compound	symmetry	case	lab value	theory	remark	result
CsRbK2I4	P2/m	at 1 GPa	-	DFT (r2SCAN)	-	a 8.753 Å; unit-cell edge length b 5.040 Å; lattice parameter c 8.838 Å; ρ_calc 3.626 g/cm^3; mean distance to the closest neighbouring atom 3.519 Å; d_min(Cs–first shell) 3.716 Å
RbLi2SbBr6	R-3	+1.6% biaxial strain in the (0001) plane	-	DFT (r2SCAN)	without LO-TO splitting	maximum zone-center phonon frequency (no LO-TO splitting) 251 cm-1
Sn3MgO4	Amm2	+4.5% shear strain between [010] and [100]	-	r²SCAN+rVV10	-	lowest Γ-point phonon frequency excluding acoustic modes (imaginary reported as negative) 84.04 cm-1
Sr4Sb2O	I4mm	+1.2% biaxial strain in the (001) plane	-	DD-RSH-CAM	-	calculated VBM–CBM gap 1.77 eV
SrHOCl	P63mc	-	-	hybrid DFT (HSE06)	-	calculated min. direct gap 6.601 eV
BiSeBr	P21/m	+2.25% shear strain between [010] and [100]	BiSeBr (Pnma): smallest direct gap = 1.54 eV (film, room-temperature photoluminescence peak)	DFT (PBEsol)	-	calculated min. direct gap 1.546 eV
Ti4NiAu	P4/mmm	-	-	DFT (LDA)	-	formation enthalpy -0.35 eV atom⁻¹
K2SnF6	P-31m	-	-	DFT (r2SCAN)	without LO-TO splitting	maximum zone-center phonon frequency (no LO-TO splitting) 568 cm-1
CdHgZnS3	Imm2	-	-	DFT (PBEsol)	doubtful	static εr 13.4
BaAuSi	P-6m2	-	-	rSCAN	-	formation enthalpy -0.64 eV atom⁻¹
Al2Cu3Ge	R-3m	-	-	r²SCAN+SOC	-	formation enthalpy 0.03 eV atom⁻¹
Bi2OS2	C2/m	-	-	HSE06+D3(BJ)	-	cell volume per atom 21.8 A^3/atom
K2AlInTe4	I-42m	-	-	r²SCAN+D3(BJ)-ATM	-	static εr 9.5
RbKO2	C2/c	-	-	DFT (r2SCAN)	-	ρ_calc 3.173 g/cm^3; mean distance to the closest neighbouring atom 2.109 Å; a 6.906 Å; unit-cell edge length b 7.150 Å; lattice parameter c 6.654 Å; interaxial angle β in the conventional cell 94.07 degrees
LiCu2Si	Fm-3m	-	-	hybrid DFT (HSE06)	without LO-TO splitting	maximum zone-center phonon frequency (no LO-TO splitting) 428 cm-1
Cs3Cl2I	P-3m1	-	-	rSCAN	doubtful: it includes the strain energy of another functional's geometry	formation enthalpy -2.08 eV atom⁻¹